{"compound": "C30H10F6N2O4S2", "space_group": "No. 14", "method": "r2SCAN+D3(BJ)", "lattice constant a [Å]": 18.22, "lattice constant b [Å]": 4.800, "lattice constant c [Å]": 13.43, "density [g/cm³]": 1.815, "mean distance to the nearest neighbour [Å]": 1.246, "β of the conventional cell [°]": 93.85, "measured": "a = 18.764, b = 4.777, c = 13.468 Å (single crystal, 296 K, single-crystal X-ray diffraction, on the paper's own axes)"}
{"compound": "Zr6CuAuAl4", "space_group": "I4/mmm", "method": "DFT (r2SCAN)", "formation energy [eV per atom]": -0.5}
{"compound": "TiPt8", "space_group": "No. 139", "system": "-1% uniaxial strain along [110]", "method": "PET-MAD-S 1.6 (machine-learned potential)", "volume [Å³ per atom]": 15, "measured": "unstrained TiPt8 (I4/mmm): volume = 14.96 Å³/atom (diffraction)"}
{"compound": "NaLaZr2O6", "space_group": "No. 123", "method": "revTPSS", "remark": "doubtful: it includes the strain energy of another functional's geometry", "formation energy [eV per atom]": -3.2}
{"compound": "TlBi2", "space_group": "No. 191", "method": "TPSS", "volume [Å³ per atom]": 32}
{"compound": "NaSrSb", "space_group": "No. 194", "method": "DFT-PBEsol", "formation energy [eV per atom]": -0.8}
{"compound": "Tl2MnSiTe4", "space_group": "No. 121", "method": "DFT-PBEsol", "hole mass (harmonic mean over directions) [m_e]": 0.525, "shear modulus (Hill average) [GPa]": 13.07, "Young's modulus (Hill average) [GPa]": 33.87, "largest spin moment on one atom [μB]": 4.204, "Poisson's ratio (Hill average)": 0.295, "longitudinal speed of sound in a polycrystal [km/s]": 2.518}
{"compound": "Sc2Ru6C", "space_group": "Fm-3m", "method": "DFT (r2SCAN)", "formation energy [eV per atom]": -0.2}